Calculated properties

Pb2SSe (space group R-3m) by revPBE (remark: without LO-TO splitting) -> highest-frequency Γ mode without LO–TO splitting 179 1/cm
CuAsSe2 (space group I-42d) by PBE -> theoretical minimum direct energy gap 0.446 eV
La2MoN2O2 (space group P-6m2), under 2.5 GPa pressure by PBE -> mean atomic volume 15.1 Å^3/atom
W2Mo2Se7Te (space group Pm), biaxially strained by +2% in the (001) plane, cell otherwise fixed by PBE0@PBE -> theoretical bandgap 1.79 eV
SrCaMn2O5 (space group Pmmm) by HSEsol -> magnetic moment 0.76 Bohr magnetons per atom
SnWO5 (space group Pm) by PBEsol -> ΔH_f -1.85 eV/atom
NiSb2VO6 (space group P21/c) by PBE+U -> ΔH_f -1.78 eV/atom
gallium telluride, sheet by GLLB-SC -> theoretical minimum direct energy gap 2.993 eV
wolframite-type scandium niobate (space group P2/c) by r²SCAN (remark: doubtful) -> reciprocal of the direction-averaged inverse hole effective mass 2.645 m_e
indium phosphide, biaxially strained by -4.5% in the (001) plane, cell otherwise fixed by GW (G0W0 from PBE) -> theoretical bandgap 1.43 eV; vs experiment: unstrained InP (F-43m): band gap = 1.42 eV (Varshni fit to 0 K)
Cd2SSe (space group P3m1) by Stillinger-Weber (force field) -> elastic modulus C44 33.31 GPa
LaPbAlTiO6 (space group P4/nmm) by r²SCAN -> mean atomic volume 11.6 Å^3/atom
NiCo2Si3 (space group P4/mmm) by PBEsol -> density ρ 6.833 g cm⁻³, average nearest-neighbor distance ⟨d_NN⟩ 2.388 Å, cell length a 2.780 Å, unit-cell edge length c 8.199 Å, mean bond length between the Ni site and its 14 nearest neighbours 2.569 Å
La5Ni6In11 (space group Cmmm) by PBE -> mean atomic volume 22.3 Å^3/atom
indium monosulfide (space group Pnnm) by PBE -> longest center-to-vertex distance in the S coordination polyhedron 2.576 Å
ScPb2NbO6 (space group Pmm2), -3% (010) biaxial strain by B3LYP -> theoretical minimum direct energy gap 3.970 eV; vs experiment: unstrained ScPb2NbO6 (alloy, Pm-3m): band gap = 3.2 eV (optical absorption edge)